Calculated properties

orthorhombic barium triselenide (space group Cmcm) was studied in HSE12s, where its volume per atom equals 34.4 Å³ per atom. Measurements on BaSe3 (P-421m) find a volume of 28.15 Å³/atom (diffraction).

Within DFT (LDA), orthorhombic ZrZn5 (space group Cmmm) is found to have a volume per atom of 14.9 Å³ per atom.

Within PET-OMat-S+D3(BJ) (machine-learned potential), orthorhombic ordered Sc0.6Ga0.2In0.2N (space group Imm2) is found to have a volume per atom of 11.2 Å³ per atom.

Within MACE-MPA-0 (machine-learned potential), rhombohedral chromium(III) chloride (space group R-3c) is found to have a volume per atom of 20.8 Å³ per atom. Experiment gives CrCl3 (P3212) a volume of 22.60 Å³/atom (diffraction).

tetragonal TiMo (space group I4/mmm) was studied in r2SCAN+SOC, where its volume per atom equals 15.9 Å³ per atom.

B20 NiSi (space group P213) (-3% biaxial strain in the (001) plane) was studied in DFT-HSE06, where its volume per atom equals 11.0 Å³ per atom. When unstrained NiSi (Pnma) is measured, the volume is 12.09 Å³/atom (diffraction).

tetragonal CaZr2Ir2 (space group I4/mmm) ((001) in-plane biaxial strain of +3%) was studied in PET-OMAD-S (machine-learned potential), where its volume per atom equals 22.4 Å³ per atom.

tetragonal Ti2NbAl5 (space group I4/mmm) was studied in PET-OMAD-S (machine-learned potential), where its volume per atom equals 15.6 Å³ per atom.

orthorhombic TiW2 (space group Cmme) was studied in PET-OMat-S (machine-learned potential), where its volume per atom equals 16.4 Å³ per atom.

Within SCAN+rVV10, TlCdRhCl6 (space group P312) (+0.5% biaxial strain in the (10-10) plane) is found to have a volume per atom of 27.6 Å³ per atom.

ScInSb2Se6 (space group Pm) was studied in rVV10, where its volume per atom equals 27.4 Å³ per atom.

Within DFT-r2SCAN, monoclinic Os2O5 (space group C2/m) is found to have a volume per atom of 12.9 Å³ per atom.

orthorhombic W2Ru (space group Cmmm) was studied in DFT-PBEsol, where its volume per atom equals 15.1 Å³ per atom.

Within DFT (LDA), orthorhombic calcium thiosilicate (space group Ama2) is found to have a volume per atom of 21.1 Å³ per atom.

tetragonal Ta4NiCo (space group I422) (+0.5% strain applied along the [001] axis) was studied in DFT-r2SCAN, where its volume per atom equals 15.4 Å³ per atom.

Within optB86b-vdW, tetradymite-type Bi2Te2Se (space group R-3m) is found to have a volume per atom of 32.7 Å³ per atom.

orthorhombic CoPdSi2 (space group Pmc21) was studied in r2SCAN+rVV10, where its volume per atom equals 12.9 Å³ per atom.

tetragonal W5Mo4 (space group I4/mmm) ((100) in-plane biaxial strain of -2%) was studied in PET-OMAD-S (machine-learned potential), where its volume per atom equals 15.2 Å³ per atom.

Within HISS, tetragonal Pb5C3Ge2 (space group I-4m2) is found to have a volume per atom of 22.5 Å³ per atom.

Within DFT-r2SCAN, tetragonal Pt3Cu (space group I4/mmm) is found to have a volume per atom of 14.5 Å³ per atom.

Within r2SCAN+rVV10, cubic InAuSn (space group F-43m) is found to have a volume per atom of 24.0 Å³ per atom.

tetragonal TaNb2Sb3 (space group I41md) was studied in MACE-MPA-0 (machine-learned potential), where its volume per atom equals 21.5 Å³ per atom.

tetragonal Cd3SnSe4 (space group I-42m) was studied in DFT-r2SCAN, where its volume per atom equals 31.0 Å³ per atom.

Within DFT-PBEsol, tetragonal silver lanthanum molybdate (space group I-4) ((001) in-plane biaxial strain of +3%) is found to have a volume per atom of 14.0 Å³ per atom.